{"compound": "Ga₄PSb₃", "space_group": "Cm, #8", "system": "(001)-plane biaxial strain: -2.4%", "method": "r²SCAN+SOC", "calculated energy band gap [eV]": 0.00}
{"compound": "InLiO₄Zn₂", "space_group": "I4̄2m, #121", "method": "HSE06 hybrid DFT", "calculated energy band gap [eV]": 2.67}
{"compound": "CaMg2Bi2", "space_group": "P-3m1", "system": "+0.75% biaxial strain in the (0001) plane", "method": "r2SCAN meta-GGA", "calculated energy band gap [eV]": 1.02}
{"compound": "Al₄GaP₅", "space_group": "R3m, #160", "method": "DFT (PBEsol)", "calculated energy band gap [eV]": 1.40}
{"compound": "CdAg6Al", "space_group": "P4/mmm", "method": "HSE06 hybrid DFT", "calculated energy band gap [eV]": 0.00}
{"compound": "InN₃Sc₂", "space_group": "I4/mmm, #139", "method": "evGW0@PBEsol", "calculated energy band gap [eV]": 1.71}
{"compound": "MoNb₂W", "space_group": "Fm3̄m, #225", "method": "DFT (PBEsol)", "calculated energy band gap [eV]": 0.00}
{"compound": "ScZnRhO4", "space_group": "Imma", "system": "-0.75% biaxial strain in the (100) plane", "method": "HISS", "calculated energy band gap [eV]": 3.78}
{"compound": "Ba4PbTeSe4", "space_group": "I4/m", "method": "MS0", "calculated energy band gap [eV]": 1.86}
{"compound": "Al4N3P", "space_group": "P-43m", "system": "at 16 GPa", "method": "revPBE0", "remark": "doubtful", "calculated energy band gap [eV]": 1.15}
{"compound": "Ga4AlSb4As", "space_group": "Imm2", "method": "r2SCAN meta-GGA", "calculated energy band gap [eV]": 0.58}
{"compound": "CdHg₂MgSeTe₃", "space_group": "Cm, #8", "method": "HSE06 hybrid DFT", "calculated energy band gap [eV]": 0.86}
{"compound": "GeN₄SiZn₂", "space_group": "I4̄, #82", "system": "(001)-plane biaxial strain: -3%", "method": "r2SCAN meta-GGA", "calculated energy band gap [eV]": 3.25}
{"compound": "W2AlC", "space_group": "P63/mmc", "system": "-0.75% biaxial strain in the (10-10) plane", "method": "r2SCAN meta-GGA", "calculated energy band gap [eV]": 0.00}
{"compound": "Cu₄LiSc", "space_group": "F4̄3m, #216", "method": "LAK", "calculated energy band gap [eV]": 0.00}
{"compound": "CuNbO₆V", "space_group": "P1, #1", "method": "PBEsol+U", "calculated energy band gap [eV]": 2.28}
{"compound": "CuO₃Si", "space_group": "Pmma, #51", "experimental value": "CuO3Si (dehydrated dioptase, R-3): band gap = 3.52 eV (powder, 300 K, UV-VIS reflectance)", "method": "B1WC", "remark": "not the ground state", "calculated energy band gap [eV]": 2.89}
{"compound": "MnV₃", "space_group": "Cmmm, #65", "method": "HSE03", "calculated energy band gap [eV]": 0.00}
{"compound": "CaMg₂Pt₃", "space_group": "P4/mmm, #123", "system": "keeping the CaMg₂Au₃ lattice", "method": "HSE12", "calculated energy band gap [eV]": 0.00}
{"compound": "Ag₆O₆P₂SSe", "space_group": "R3, #146", "method": "HSE06 hybrid DFT", "calculated energy band gap [eV]": 1.92}
{"compound": "GeI₂", "space_group": "R3̄m, #166", "experimental value": "GeI2 (P-3m1): band gap = 2.59 eV (optical measurement)", "method": "HSE06 hybrid DFT", "calculated energy band gap [eV]": 2.59}
{"compound": "PdCdF6", "space_group": "R-3", "method": "HSE06 hybrid DFT", "calculated energy band gap [eV]": 3.92}
{"compound": "CN₃Ti₄", "space_group": "Pmmm, #47", "method": "DFT (PBEsol)", "calculated energy band gap [eV]": 0.00}
{"compound": "Ga₂S₂Se", "space_group": "I4₁md, #109", "method": "mBEEF", "calculated energy band gap [eV]": 3.10}